DFT results

formula	space group	system	functional	remark	result	observed
HfVGeO₆	P3m1	at 10 GPa	PBEsol	-	theoretical bandgap energy 0.00 eV	-
ordered RuZr₀.₅Ti₀.₅N₂	Cmmm	at 2 GPa	PBEsol	-	V/N 10.0 A^3/atom	-
zinc-blende SiGe	F-43m	-	GFN1-xTB (tight binding)	-	G_Hill 38.95 GPa; Hill-averaged Young's modulus 99.86 GPa; total energy with respect to the R-3m structure 18.94 meV atom⁻¹	-
ScAl₂N₃	P3m1	+1% biaxial strain in the (0001) plane	PET-OMat-S (machine-learned potential)	-	E_strained − E_unstrained 2.680 meV atom⁻¹; mean in-plane stress (negative in compression) 3.507 GPa	-
strontium nitride iodide	R-3m	-	PBE	without LO-TO splitting	highest Γ-point phonon frequency 337 1/cm	-
lithium hydrosulfide	Ama2	-	PW91	-	⟨ε∞⟩ 3.187; directionally averaged long-wavelength refractive index 1.785	-
ScY₂Al₂N₅	R3m	-	SevenNet-l3i5 (machine-learned potential)	-	G_Hill 42.01 GPa; Hill-averaged Young's modulus 114.7 GPa; C11 215.7 GPa; C12 95.04 GPa; C13 93.52 GPa; C33 285.4 GPa	-
Sn₂GeSe₆	-	two-dimensional (2D) nanosheet	PBEsol	-	me* 0.29 mₑ	-
MgZn4S5	I-4	-	PBEsol	-	orientationally averaged effective hole mass (harmonic average) 0.410 mₑ	-
1T-HfS2	P-3m1	+3% biaxial strain in the (0001) plane	PBE+D3(BJ)	doubtful	me* 0.74 mₑ	-
β-gallium(II) sulfide	P6₃/mmc	-	PBE+D3(BJ)	-	lowest optical-branch frequency at the BZ center (negative for an imaginary mode) 22.40 1/cm	-
Fe₃Pt₂Ni₃	Pmmm	-	PBE	-	longest Fe–neighbour distance in the first coordination sphere 2.621 Å	-
rock-salt HfN	Fm-3m	-	rev-vdW-DF2	-	bulk elastic modulus 283 GPa	bulk modulus = 306 GPa (rock salt)
water	P4₂nm	+3.6% uniaxial strain along [001], other dimensions held	LDA	doubtful	orientationally averaged effective hole mass (harmonic average) 1.902 mₑ	-
MgBe₂As₂	P-3m1	-	LDA	-	ΔEf -0.35 eV atom⁻¹	-
FeB-type hafnium monosilicide	-	+1% uniaxial strain along [100]	PBE	-	longest Hf–neighbour distance in the first coordination sphere 2.911 Å; avg. transverse strain εT -0.289 %	-
HfSnS2Se2	P2/m	+0.5% biaxial strain in the (100) plane	PBE+D3(BJ)	-	V/N 24.0 A^3/atom	-
In₂Os₂O₇	Fd-3m	on the lattice of Bi2Os2O7	r2SCAN	-	magnetic moment per atom 0.36 μ_B/atom	-
GST124	I-4m2	at 4 GPa	LDA	-	V/N 28.2 A^3/atom	-
corundum-type In2O3	R-3c	-	optB88-vdW	doubtful: it includes the strain energy of another functional's geometry	ΔEf -1.79 eV atom⁻¹	formation enthalpy = -925.92 kJ/mol (α, 298 K)
La₃FeAl₂O₉	Cmmm	+3% biaxial strain in the (001) plane	MACE-MPA-0 (machine-learned potential)	-	V/N 11.9 A^3/atom	-
ordered MgSn₀.₅Ge₀.₅N₂	Pc	+2% uniaxial strain along [001], other dimensions held	PBEsol	-	average distance from each atom to its closest neighbor 1.954 Å; min. Mg–1NN distance 2.080 Å; longest Mg–neighbour distance in the first coordination sphere 2.145 Å	-
InAlS₃	R-3c	-	mBJ	-	theoretical bandgap energy 2.36 eV	-
ScGaAlN3	Imm2	-	PBE	-	bulk elastic modulus 211 GPa	-
Cd₃Zn₃S₅Se	Cm	-0.5% biaxial strain in the (001) plane	PBE0@PBE	-	theoretical minimum vertical band gap 3.079 eV	-
Al₂SnO₅	P-1	-	PBE	-	ΔEf -2.36 eV atom⁻¹	-
CuScO2	P4/mmm	-	PBE	-	density of states within about 0.2 eV of the Fermi energy 0.287 states/eV per atom; average band velocity magnitude at EF 5.356 10⁵ m/s	-
ordered CdSe₀.₂₅Te₀.₇₅	P3m1	-	PBE	-	me* 0.06 mₑ	-
AlN	-	sheet	LDA	-	theoretical minimum vertical band gap 3.704 eV	-
awaruite (FeNi₃)	-	+1.5% uniaxial strain along [001], other dimensions held	optB88-vdW	doubtful	average band velocity magnitude at EF 2.925 10⁵ m/s	-
Ni₃Ag₃Sn₂	P-4m2	-	LDA	-	V/N 14.6 A^3/atom	-
cuprous chromite	C2/m	+2.4% uniaxial strain along [001], other dimensions held	r2SCAN	-	max. atomic spin moment ms 2.814 Bohr magnetons	CuCrO2 (R-3m): ordered moment = 2.8 μB (for Cr, give or take 0.2, the largest moment of an elliptical helix, at 5 K, by neutron diffraction, on a single crystal)